HSE06 hybrid DFT predicts that a 2D slab of MnP2SnSe6 has a theoretical band gap of 1.64 eV. MACE-MPA-0 (machine-learned potential) gives a (11-20) slab of InBNP (P3m1, #156) (film thickness 6.8 Å) a surface formation energy of 0.52 J m-2. DFT (PBEsol) gives Al2Ga2PBi2Sb (C2, #5) a theoretical band gap of 0.00 eV. PBE+D3(BJ) predicts that a 2D slab of Zr2N2ClBr (R3m, #160) (1-layer) has a formation energy from the elements of -1.86 eV/atom. DFT (PBE) predicts that GaBP2 (P3m1) (remark: doubtful) has a static dielectric constant of 11.1. Measurements on TiFe (Pm-3m) find a volume of 13.18 Å³/atom (diffraction). r2SCAN meta-GGA gives TiFe (Pm-3m) an average volume per atom of 12.7 Å^3/atom. DFT (PBEsol) gives WNb2TaO8 (P-1, #2) a Ta–neighbour distance averaged over the 6 closest atoms of 2.036 Å. HSE06@PBE predicts that a (11-20) slab of lanthanum yttriate (LaYO3) (P3m1, #156) (film thickness 5.7 Å) has an ionization potential (IP) of 5.03 eV. DFT (PBEsol) predicts that a (11-20) slab of BAlN2 (P3m1, #156) (film thickness 8.6 Å) has an EA of 2.47 eV. r²SCAN+rVV10 gives a (11-20) slab of InKS2 (R-3m, #166) (film thickness 7.9 Å) an ionization potential (IP) of 5.47 eV. WC gives a 2D slab of As2Se2S an ionization potential (IP) of 5.62 eV. DFT (PBE) gives Hf3Zr2SnO2 (C2) a theoretical band gap of 0.00 eV. DFT (PBE) predicts that a (11-20) slab of GaIn4P5 (R3m, #160) (film thickness 4.2 Å) has a surface formation energy of 0.46 J m-2. BLYP gives a neutral O interstitial in Hf2Zr2C3N (R-3m) (32-atom cell) a mean density of states in a window of roughly ±0.4 eV centred on E_F of 0.185 states/eV per atom. In the lab, ZnS (F-43m) shows a = 5.41 Å (quoted from Landolt-Börnstein) and a density of 4.09 g/cm³ (sphalerite). DFT (PBE) predicts that sphalerite (zinc monosulfide) has a cell length a of 5.440 Å, a mass per unit volume of 4.020 g/cm3, a nearest-neighbor distance averaged over all atoms of 2.356 Å and a minimum nearest-neighbour distance of 2.356 Å. DFT (PBEsol) predicts that the (100) surface of HfPtGe2 (Pmn21) (3.8 Å film) has a surface formation energy of 1.39 J m-2. PET-OMAD-S+D3(BJ) (machine-learned potential) predicts that Bi8TeSe5 (P2/m) has a θ_D from the mean sound velocity of 139.1 K. HSE06 hybrid DFT gives a neutral Sn monovacancy in SnHfTe4 (I-4, #82) (biaxially strained by -1.2% in the (001) plane, cell of 30 atoms) a theoretical largest spacing between adjacent energy levels near the Fermi level of 0.871 eV and a theoretical electronic gap between occupied and empty levels of 0.871 eV. DFT-LDA predicts that neutral antisite Ti on the Cu sublattice in CuTi (P4/nmm, #129) (Cu-rich chemical potentials, 32 atoms per supercell, biaxial ε_∥ = -1.5% in (001)) has an E_form of 1.63 eV. r2SCAN meta-GGA gives a (11-20) slab of Ga5PAs4 (R3m, #160) (film thickness 6.0 Å) (remark: doubtful: it includes the strain energy of another functional's geometry) a surface formation energy of 0.78 J m-2. DFT (PBEsol) gives AlVScAs (Pmn21, #31) an average volume per atom of 16.3 Å^3/atom. DFT (PBEsol) gives W substituting for Ta in TaTi3Si4 (Pmmm) (1 in 4) a substitution energy E_sub of 0.65 eV. HSE06 hybrid DFT predicts that a (11-20) slab of Al2NP (R3m, #160) (film thickness 6.9 Å) has an EA of 3.49 eV. r²SCAN+D3(BJ) predicts that S substituting for N (next to 4 Si) in GeSi5N8 (R-3m) (1 in 16) has a theoretical largest spacing between adjacent energy levels near the Fermi level of 1.379 eV and a theoretical electronic gap between occupied and empty levels of 0.000 eV.